Calculated properties

The (001) surface plane of AlPd2 (I4/mmm) (14.8 Å thick) was studied in r2SCAN meta-GGA, where its electron work function equals 4.7 eV.
CoNi3 (Imm2) was studied in PET-OMat-S (machine-learned potential) (remark: without LO-TO splitting), where its highest phonon wavenumber at q = 0 (without LO–TO splitting) equals 292 cm-1.
In the lab, undoped GaAgSe2 (I-42d) shows a band gap of 1.8 eV (powder, optical band gap). Within HSE06 hybrid DFT, tin at the silver position (Sn_Ag) in chalcopyrite GaAgSe2 (1 in every 8 substituted) is found to have a theoretical max. energy gap near EF of 0.589 eV and a theoretical energy of the lowest unoccupied state relative to the highest occupied state of 0.000 eV.
HgSn4Se5 (C2/m) was studied in r2SCAN meta-GGA, where its lattice constant a equals 13.95 Å, its b equals 4.209 Å, its length of lattice vector c equals 10.26 Å, its mass density equals 6.672 g/cm³, its average distance from each atom to its closest neighbor equals 2.908 Å and its lattice angle β of the conventional cell equals 117.7 deg.
Within r2SCAN meta-GGA, the (110) surface plane of Al2AgMn (P4/mmm) (3.9 Å thick) is found to have a surface energy σ of 1.3 J/m².
The (11-20) surface of IrCo2NiGa4 (R-3m) (4.1 Å film) was studied in HSE06 hybrid DFT (remark: doubtful: it includes the strain energy of another functional's geometry), where its surface energy σ equals 1.3 J/m².
Within r2SCAN meta-GGA, iridium at the cobalt position (Ir_Co) in full-Heusler AlFeCo2 (1 in every 16 substituted) is found to have a lattice constant a of 5.688 Å, an avg. dopant–NN distance (8 neighbors) of 2.517 Å and a ΔV_atom/V_atom of 1.576 %.
Within MS2, the neutral oxygen interstitial (O_i) in Zn3Pd2PtMg3 (P-62m) (27-atom supercell, referenced to the pure elements) (remark: doubtful: it includes the strain energy of another functional's geometry) is found to have a formation enthalpy of -2.3 eV.
Within r2SCAN meta-GGA, hafnium at the tantalum position (Hf_Ta) (8-fold site) in Al3Ta4 (P6/mmm) (1 in every 16 substituted) is found to have a lattice constant a of 5.128 Å, a length of lattice vector c of 5.127 Å, an avg. dopant–NN distance (8 neighbors) of 2.835 Å and a ΔV_atom/V_atom of 0.776 %.
Within PBEsol+DMFT, the (110) surface of IrCoGe2 (Fm-3m) (4.2 Å film) is found to have a theoretical E_gap of 0.0 eV.
Within MACE-MPA-0+D3(BJ) (machine-learned potential), a two-dimensional crystal of FeC6Sn2N6 (P-3) (2-layer) is found to have a cleavage energy Ecl of 1.1 J/m².
Within DFT (PBEsol), a neutral native gallium interstitial (Ga_i) in Ga2AgLa8 (P-1) (33-atom supercell, referenced to the pure elements) (remark: doubtful: a label or description may not fit the structure that was computed) is found to have a formation enthalpy of -0.6 eV.
Within HSE06 hybrid DFT, W2Mo13 (P-1) (remark: doubtful: it includes the strain energy of another functional's geometry) is found to have an enthalpy of formation of 0.0 eV per atom.
Within r2SCAN meta-GGA, the neutral lithium interstitial (Li_i) in pyrite-type PdN2 (48-site supercell) is found to have a theoretical energy of the lowest unoccupied state relative to the highest occupied state of 0.000 eV.
Neutral magnesium on the germanium site (Mg_Ge) in Ru2MgGe2 (P4/mbm) (30-atom supercell, referenced to the pure elements) was studied in HSE06 hybrid DFT (remark: doubtful: it includes the strain energy of another functional's geometry), where its formation enthalpy equals 0.0 eV.
ZrAsS (C2/m) was studied in DFT-LDA, where its N(E) within ~0.4 eV of EF equals 0.201 states/eV per atom.
Tungsten at the tantalum position (W_Ta) (site 4 of 4) in Cr2Ta4C3 (P3m1) (1 in every 16 substituted) was studied in HSE06 hybrid DFT, where its N(E) within ~0.4 eV of EF equals 0.310 states/eV per atom.
Within HSE06 hybrid DFT, LaBaNSe (Pca2_1) is found to have a theoretical E_gap of 2.2 eV.
Within DFT (PBEsol), RuNiLaGe2 (F222) is found to have a compression modulus of 125 GPa.
A neutral Co-on-Mn antisite in MnCo2Sn (P4/mmm) (32-atom cell) was studied in DFT (PBEsol), where its N(E) within ~0.4 eV of EF equals 0.641 states/eV per atom, its spin polarization ratio near the Fermi energy equals 2.65 %, its net spin magnetic moment per cell equals 40.04 μB and its maximum spin magnetic moment on a single atom equals 3.231 μB.
Within HSE06 hybrid DFT, B substituting for N in MnN (I4/mmm) (1 in 16) is found to have a N(E) within ~0.4 eV of EF of 0.218 states/eV per atom, a spin polarization ratio near the Fermi energy of -1.99 %, a net spin magnetic moment per cell of 1.407 μB and a maximum spin magnetic moment on a single atom of 3.579 μB.
Y3Pd2Sn3 (P-62m) was studied in r2SCAN+SOC, where its N(E) within ~0.2 eV of EF equals 0.491 states/eV per atom.
Within optB88-vdW, the (10-10) surface plane of Al2GaP3 (P31m) (5.8 Å thick) (remark: doubtful: it includes the strain energy of another functional's geometry) is found to have a surface energy σ of 1.0 J/m².
Within HSE06 hybrid DFT, CoY2Si2 (C2/m) is found to have a theoretical E_gap of 0.0 eV.
As substituting for O (6-fold site) in tetragonal SrTiO3 (I4/mcm) (1 in 24) was studied in r2SCAN meta-GGA, where its net spin magnetic moment per cell equals 1 μB and its maximum spin magnetic moment on a single atom equals 0.392 μB.
Within HSE06 hybrid DFT, the (110) surface plane of Cu6Ag (Immm) (6.3 Å thick) (remark: doubtful: it includes the strain energy of another functional's geometry) is found to have a surface energy σ of 1.2 J/m².
The (10-10) surface plane of La4AsTe3 (R-3m) (6.4 Å thick) was studied in HSE06 hybrid DFT, where its theoretical E_gap equals 0.0 eV.
Within mBEEF, Sr3Mg2 (P4/mbm) is found to have a N(E) within ~0.4 eV of EF of 0.989 states/eV per atom.
Within r2SCAN+D3(BJ)-ATM, GaZnAuTi (P-1) is found to have a N(E) within ~0.4 eV of EF of 0.540 states/eV per atom.
Within DFT (PBEsol), Al2Zn9Y3 (C2/m) is found to have a N(E) within ~0.4 eV of EF of 0.456 states/eV per atom.
A two-dimensional crystal of GeRhTe3 (R-3) (2-layer) was studied in HSE06+D3, where its theoretical E_gap equals 1.0 eV.
Within r2SCAN meta-GGA, phosphorus at the sulfur position (P_S) (3-fold site) in Chevrel-phase Mo6SrS8 (1 in every 16 substituted) is found to have a lattice constant a of 9.264 Å, a length of lattice vector c of 11.70 Å, an avg. dopant–NN distance (3 neighbors) of 2.411 Å and a ΔV_atom/V_atom of 0.227 %.